Simulation summary

With rev-vdW-DF2, we obtain for C2 Cl4 F2 (P2$_{1}$/c) a volume of 19.8 Å³ per atom. With DFT (r2SCAN), we obtain for Be3 Ga1 Ti2 (R$\bar{3}$m) a volume of 12.1 Å³ per atom. With DFT (r2SCAN), we obtain for La5 Sn3 (P6$_{3}$/mcm) a volume of 34.8 Å³ per atom. Calculations on Ge2 Lu1 Mn1 (Pbam) with DFT (r2SCAN) yield a volume of 18.0 Å³ per atom. Calculations on Ga3 Nb5 (I4/mcm) (spin-paired calculation) with DFT (r2SCAN) yield a volume of 16.9 Å³ per atom. In experiments on Ga3 Nb5 (I4/mcm), the volume is 16.78 Å³/atom (diffraction). Calculations on Ni1 P1 Zr2 (P2$_{1}$/m) with DFT (r2SCAN) yield a volume of 16.7 Å³ per atom. Calculations on YTaGe (P4/nmm) with DFT (r2SCAN) yield a volume of 21.1 Å³ per atom. With DFT (r2SCAN), we obtain for Cs2Li2GeO4 (P-1) a volume of 16.7 Å³ per atom. When it is measured, the volume is 16.72 Å³/atom (diffraction). With DFT (r2SCAN), we obtain for Ga5 La1 Pt2 (Immm) a volume of 18.6 Å³ per atom. Calculations on Ge1 In2 Sb2 (C2/m) with r2SCAN+rVV10 yield a volume of 27.2 Å³ per atom. With DFT (r2SCAN), we obtain for Gd1 O6 Ru1 Sr2 (P2$_{1}$/c) a volume of 13.9 Å³ per atom. Calculations on Sr2TcO4 (I4/mmm) with DFT (r2SCAN) yield a volume of 13.9 Å³ per atom.